Computed values

SnCdLi$_2$S$_4$ (I$\bar{4}$2m, #121) was studied in PBEsol+D3(BJ), where its Debye temperature derived from elastic moduli equals 245.4 K.
Within rev-vdW-DF2, BiInSSe$_2$ (P3m1, #156) is found to have a ΔE$_f$ of -0.48 eV per atom.
Within HSEsol, ordered Si$_{0.25}$Ge$_{0.75}$ (P3m1, #156) (-1.5% biaxial strain in the (0001) plane) is found to have a calculated energy band gap of 0.65 eV.
Within PET-OMAD-S (machine-learned potential), Pd$_2$BaAsSb (I4/mmm, #139) is found to have a V/N of 22.3 Å³/atom.
Within HSE06+D3, α-KrF$_2$ (at 1.5 GPa) (remark: doubtful) is found to have a m$_h$* (harmonic average over directions) of 2.869 m0.
GaLi$_3$H$_6$ (C2/m, #12) was studied in MS1 (remark: doubtful: it includes the strain energy of another functional's geometry), where its ΔE$_f$ equals -0.20 eV per atom.
Within r²SCAN, SrCsBr$_3$ (P4/mbm, #127) is found to have a threshold energy for strong absorption (10 per micrometer) of 5.995 eV, a reflectance R at λ = 589 nm of 7.185 %, a n(589 nm) of 1.732, an absorption index k at 589 nm of 0.000, a n(193 nm) of 2.550 and an absorption index k at 193 nm of 0.507.
SnZnAg$_2$OTe$_3$ (Cm, #8) was studied in GGA-PBEsol, where its DOS near E$_F$ (about ±0.2 eV) equals 0.194 states/eV per atom.
MnScGe (P4/nmm, #129) was studied in r²SCAN, where its total magnetic moment per atom equals 1.25 μB per atom.
Pt$_5$CrP (P4/mmm, #123) (spins parallel) was studied in v2-sregTM, where its DOS near E$_F$ (about ±0.4 eV) equals 0.671 states/eV per atom, its spin polarisation of the electronic states near the Fermi level equals 68.12 % and its maximum atom-resolved spin moment equals 3.108 μ_B.
Within SevenNet-0 (machine-learned potential), In$_3$Pt$_2$Gd$_3$ (P$\bar{6}$2m, #189) is found to have a C$_{44}$ of 24.54 GPa, a Poisson's ratio ν$_H$ in the Hill approximation of 0.380, an isotropic aggregate V$_P$ of 3.148 km s⁻¹, an aggregate shear-wave velocity V$_S$ of 1.386 km s⁻¹ and a Debye temperature derived from elastic moduli of 160.8 K.
Within LDA, AgZnGaS3 (Cm) (-1% biaxial strain in the (001) plane) is found to have a m$_h$* (harmonic average over directions) of 1.053 m0.
When unstrained AlMnGe (P4/nmm) is measured, the ordered moment is 1.4 μB (powder, for Mn, neutron diffraction). Within r²SCAN, Cu2Sb-type AlMnGe (P4/nmm, #129) (-1.5% biaxial strain in the (001) plane) is found to have a DOS near E$_F$ (about ±0.2 eV) of 0.310 states/eV per atom, a spin polarisation of the electronic states near the Fermi level of 31.74 % and a maximum atom-resolved spin moment of 2.261 μ_B.
AlCr (Pm$\bar{3}$m, #221) was studied in GGA-PBEsol, where its total magnetic moment per atom equals 0.00 μB per atom.
Within SevenNet-0 (machine-learned potential), CrMo$_2$N (P6$_3$/mmc, #194) (remark: without LO-TO splitting) is found to have an ω$_{max}$(Γ) of 398 cm-1.
CrZrGe (I4/mmm, #139) was studied in GGA-PBEsol (remark: not the ground state; doubtful), where its DOS near E$_F$ (about ±0.2 eV) equals 0.679 states/eV per atom.
AlCuAg$_2$Te$_4$ (I$\bar{4}$, #82) (on the lattice of Ag2CuAlSe4) was studied in GGA-PBEsol, where its DOS near E$_F$ (about ±0.2 eV) equals 0.507 states/eV per atom.
Within r²SCAN, Ta$_2$Si$_5$C$_7$ (R3m, #160) is found to have a DOS near E$_F$ (about ±0.4 eV) of 0.209 states/eV per atom.
Within GGA-PBEsol, VCl$_3$ (C2/m, #12) is found to have a DOS near E$_F$ (about ±0.2 eV) of 1.000 states/eV per atom, a spin polarisation of the electronic states near the Fermi level of 100 % and a maximum atom-resolved spin moment of 1.786 μ_B.
Within GGA-PBEsol, PbCu$_2$BeSe$_4$ (Ama2, #40) (+4.5% shear strain between [010] and [001]) is found to have a calculated energy band gap of 0.00 eV.
Within MACE-MPA-0 (machine-learned potential), InRh$_2$V$_2$ (I4/mmm, #139) is found to have a V/N of 15.1 Å³/atom.
ZnHg$_2$PbTe$_4$ (P$\bar{4}$m2, #115) was studied in LDA (remark: doubtful: it includes the strain energy of another functional's geometry), where its ΔE$_f$ equals -0.13 eV per atom.
Within r²SCAN, Bi3O4Cl (P4/mmm) (on the lattice of Bi3O4Br) is found to have an average distance from each atom to its closest neighbor of 2.436 Å and an average of the 20 shortest interatomic distances from the Cl site of 3.679 Å.
Within SevenNet-l3i5 (machine-learned potential), CdNi$_5$P (P4/mmm, #123) is found to have a ΔE$_f$ of -0.20 eV per atom.